Formula & Space group & System & measured & Theory & Remark & Result \\
\hline
VPt$_{4}$Pd$_{2}$ & C2/m & (100) facet, film thickness 8.6 Å & - & r2SCAN+SOC & - & electronic density of states near the Fermi level (within about 0.2 eV) 1.109 states/eV per atom \\
MgBeSe$_{2}$ & Cm & - & - & PET-MAD-S 1.6+D3(BJ) (machine-learned potential) & - & lowest q = 0 optical phonon frequency ν$_{opt}$ (minus sign if imaginary) 63.86 cm^-1 \\
RuTlF$_{6}$ & R$\bar{3}$m & (11$\bar{2}$0) facet, film thickness 3.8 Å & - & optPBE-vdW & - & VBM depth below vacuum 7.75 eV \\
KMnSbCl$_{6}$ & P312 & neutral interstitial Cu atom, calculated in a cell of 27 atoms & - & HSE & - & calculated occupied-unoccupied gap 1.680 eV; total spin moment m$_{s}$ of the cell 14 Bohr magnetons; highest spin moment of any atom 4.568 Bohr magnetons \\
La$_{2}$IrPt$_{3}$Ga$_{4}$ & C222 & Pb substituting for Ga (site 2 of 3), 1 in every 12 substituted & - & rev-vdW-DF2 & doubtful: it includes the strain energy of another functional's geometry & energy of substitution 1.56 eV \\
Ti$_{2}$NAs & P6$_{3}$/mmc & Bi substituting for Ti, 1 in every 16 substituted & - & PET-OMAD-S (machine-learned potential) & - & energy of substitution 6.67 eV \\
Ga$_{5}$N$_{2}$P$_{2}$As & Imm2 & (100) facet, film thickness 5.5 Å & - & r²SCAN & - & VBM depth below vacuum 4.90 eV \\
ordered In$_{0.2}$Al$_{0.8}$As$_{0.2}$P$_{0.8}$ & Imm2 & - & - & PET-OMat-S (machine-learned potential) & - & heat of formation -0.52 eV atom⁻¹ \\
HgTlCl & P4/nmm & (100) surface, 10.9 Å film & - & HSE & - & calculated E$_{gap}$ 1.36 eV \\
KAsF$_{6}$ & R$\bar{3}$m & (11$\bar{2}$0) facet, film thickness 3.7 Å & - & HSE & - & calculated minimum direct band gap 8.628 eV \\
tetragonal ADA (H$_{6}$AsNO$_{4}$) & - & C substituting for N, 1 in every 4 substituted & - & DD-r2SCANH & - & total spin moment m$_{s}$ of the cell 1 Bohr magnetons \\
Sr$_{3}$AsSb & Pmmn & Te substituting for As, 1 in every 6 substituted & - & GGA-PBEsol & - & energy of substitution -0.28 eV \\
Ta$_{2}$Co$_{3}$Al$_{3}$ & P$\bar{4}$m2 & Fe substituting for Co (next to 6 Al, 2 Co and 4 Ta), 1 in every 12 substituted & - & GGA-PBEsol & doubtful & energy of substitution 0.13 eV \\
Mg$_{5}$PdZn$_{2}$ & Fmmm & Ni substituting for Pd, 1 in every 4 substituted & - & GGA-PBEsol & - & ⟨d$_{NN}$⟩ (dopant site, 10-fold coordination) 2.848 Å; relative change in volume per atom -0.578 % \\
LiCl & P63/mmc & neutral H interstitial, 48-atom cell & undoped LiCl (NaCl structure, Fm-3m): band gap 9.4 eV & HSE & doubtful & calculated largest eigenvalue gap in the neighborhood of the Fermi level 3.451 eV \\
YNbO$_{4}$ & P2/c & (010) facet, film thickness 5.4 Å & - & BLYP & - & CBM depth below vacuum 2.73 eV \\
TlCoCl3 & P63/mmc & neutral O interstitial, 30-atom cell, from the pure elements & - & HSE & doubtful: it includes the strain energy of another functional's geometry & formation enthalpy 0.94 eV \\
Cd$_{4}$Zn$_{3}$S$_{6}$Se & R3m & neutral Se-on-S antisite (site 1 of 6), 42-atom cell, chemical potentials of the pure elements & - & DFT-LDA & doubtful: it includes the strain energy of another functional's geometry & formation enthalpy 0.39 eV \\
Na2AgAuTe2 & P-6m2 & (11-20) surface, 7.0 Å film & - & HSE & - & calculated E$_{gap}$ 2.24 eV \\
CrPt2Al & P4/mmm & Ga substituting for Al, 12.5% Ga & - & PBEsol+DMFT & - & largest lasting magnetic moment of any d shell in the paramagnetic regime 3.905 Bohr magnetons; instantaneous d-shell moment (maximum over sites) 4.058 Bohr magnetons \\
Pb$_{3}$CdSeTe$_{3}$ & Amm2 & (010) facet, film thickness 8.8 Å & - & GGA-PBEsol & - & VBM depth below vacuum 4.76 eV \\
La2Au4GaGe3 & P-4m2 & Tl substituting for Ga, 1 in 4 & - & BEEF-vdW & doubtful: it includes the strain energy of another functional's geometry & energy of substitution 1.03 eV \\
BaPd$_{4}$Ge$_{4}$ & I4/m & - & - & MACE-MPA-0 (machine-learned potential) & without LO-TO splitting & highest optical phonon frequency at Γ 202 cm^-1 \\
antiperovskite Sc$_{3}$InN & Pm$\bar{3}$m & Zn substituting for In, 1 in every 7 substituted & - & HSE & doubtful: it includes the strain energy of another functional's geometry & energy of substitution 0.55 eV \\
Ca2LaN2 & R-3m & (11-20) surface, 3.7 Å film & - & HISS & doubtful: it includes the strain energy of another functional's geometry & surface energy γ 0.62 J/m² \\
Ca$_{6}$TiO$_{8}$ & Fm$\bar{3}$m & N substituting for O (5-fold site), 6.25% N-doped & - & B3LYP & - & total spin moment m$_{s}$ of the cell 1 Bohr magnetons \\
BaCuSF & - & (100) surface slab, approximately 8 Å thick & - & N12-SX & - & calculated minimum direct band gap 2.684 eV \\
GaS & R-3m & Be substituting for S, 1 in 14 & GaS (3-layer polytype, R-3m): band gap 2.55 eV (film, room-temperature photoluminescence) & HSE06+D3 & - & calculated largest eigenvalue gap in the neighborhood of the Fermi level 1.724 eV; calculated occupied-unoccupied gap 1.724 eV \\
Cu2AlTeSe2 & Cmc21 & (100) surface, 11.8 Å film & - & HISS & - & electronic density of states near the Fermi level (within about 0.2 eV) 0.453 states/eV per atom \\
IrSiTe & P2$_{1}$/c & (010) facet, film thickness 9.4 Å & - & TASK & - & CBM depth below vacuum 4.64 eV \\
Hf$_{4}$MoPd & P4/mmm & - & - & DFT-LDA & doubtful: it includes the strain energy of another functional's geometry & heat of formation -0.23 eV atom⁻¹ \\
MoN & P3m1 & - & - & DFT-LDA & - & electronic density of states near the Fermi level (within about 0.4 eV) 0.560 states/eV per atom \\